DFT results

Within HSEsol, AlBN$_{2}$ [P3m1] is found to have a calculated smallest direct gap of 6.545 eV. Li$_{3}$S$_{4}$Sb [P-43m] (under biaxial strain of +1% in the (001) plane) was studied in DFT-HSE06, where its calculated smallest direct gap equals 2.435 eV. Within HSE06+D3(BJ), SSe$_{7}$Ti$_{3}$W [P3m1] (using the WMo$_{3}$SSe$_{7}$ cell parameters) (remark: doubtful) is found to have a calculated smallest direct gap of 0.907 eV. BiCs$_{2}$LaSe$_{4}$ [P2/m] was studied in DFT-HSE06, where its calculated smallest direct gap equals 2.456 eV. F$_{6}$K$_{2}$Zr [P-31m] was studied in GW (G0W0@r2SCAN), where its calculated smallest direct gap equals 11.24 eV. LiPSr [P-6m2] was studied in DFT (LDA), where its calculated smallest direct gap equals 0.961 eV. β-O$_{2}$Pb (uniaxial strain ε = +1.5% along [100]) was studied in DFT-HSE06, where its calculated smallest direct gap equals 0.533 eV, its energy relative to the unstrained cell equals 0.659 meV/atom and its uniaxial stress, positive in tension equals 1.072 GPa. CaTiV2O8 [I-4m2] (on the lattice of CaZrV2O8) was studied in r2SCAN+D3(BJ), where its calculated smallest direct gap equals 1.876 eV. Within PBE0, Al$_{2}$NP [R3m] is found to have a calculated smallest direct gap of 1.080 eV. rock salt FK was studied in DD-RSH-CAM, where its calculated smallest direct gap equals 12.50 eV. As measured, FK (Fm-3m) has a band gap of 10.8 eV. S$_{2}$Te [R-3m] was studied in GW (G0W0@HSE06), where its calculated smallest direct gap equals 1.153 eV. Within DFT (LDA), Ga$_{5}$In$_{3}$S$_{3}$Se$_{5}$ [P3m1] is found to have a calculated smallest direct gap of 0.630 eV.